Computed values

monoclinic AlBiFe2O6 (space group C2/m) | PBEsol (remark: not the ground state) | mean atomic volume: 12.1 Å^3/atom
orthorhombic Ge3O8Pb (space group Cmmm) | PBE (remark: without LO-TO splitting) | top zone-centre optical mode: 744 1/cm
cubic F6Hf3MnO4 (space group Fm-3m) | PBE+U | mean atomic volume: 11.2 Å^3/atom
monoclinic O4ScTa (space group Pc), at 12 GPa | PBEsol (remark: without LO-TO splitting) | top zone-centre optical mode: 817 1/cm
orthorhombic Co5Fe4Pt (space group Cmmm), +1% uniaxial strain along [001], other dimensions held | LDA | DOS near EF (about ±0.2 eV): 1.050 states/eV per atom | DOS spin polarization near EF: -64.08 % | largest local spin magnetic moment μ_spin: 2.619 μB
orthorhombic AlGaO4Zn (space group Imma), +3% biaxial strain in the (100) plane | PET-OMat-S+D3(BJ) (machine-learned potential) | energy relative to the unstrained structure: 20.68 meV per atom | mean in-plane normal stress in the tension-positive convention: 10.50 GPa
YLuCl6 (space group C2), +0.5% uniaxial strain along [100] | PBE+D3(BJ) | energy relative to the unstrained structure: 0.048 meV per atom | longitudinal stress in uniaxial tension (+) or compression (−): 0.104 GPa
orthorhombic B3GaN3P (space group Pmm2) | PBE+D3(BJ) (remark: doubtful) | average electron effective mass: 0.61 mₑ
ordered In0.5Ga0.5Te, 2D form | LDA | lowest zone-center optical phonon frequency (negative if imaginary): 36.07 1/cm
monoclinic PtS4Sn (space group P2/m), -2% biaxial strain in the (001) plane | PET-OMAD-S+D3(BJ) (machine-learned potential) | mean atomic volume: 18.0 Å^3/atom
rhombohedral As2RuSn (space group R3m) | PBEsol | mean atomic volume: 23.6 Å^3/atom
orthorhombic ordered W0.5Mo0.5O3 (space group Imma), at 4.5 GPa | r2SCAN | mean atomic volume: 13.7 Å^3/atom
hexagonal IMoP (space group P-6m2) | LDA | magnetization M: 0.31 μ_B/atom
omeiite (As2Os), +1.5% biaxial strain in the (010) plane | r2SCAN (remark: without LO-TO splitting) | top zone-centre optical mode: 316 1/cm
tetragonal KN3 (space group P4/mmm), on the lattice of RbN3 | PBEsol | average nearest-neighbor distance: 1.658 Å | avg. NN distance at the K site (8 neighbors): 3.071 Å
monoclinic ordered Ga0.75Al0.25N (space group Pm), +1.5% shear strain between [010] and [001] | HSE06@PBE | calculated Eg: 3.71 eV [observed: Ga0.75Al0.25N (alloy, P63mc): band gap = 3.95 eV (film, 106 nm, 300 K, spectroscopic ellipsometry)]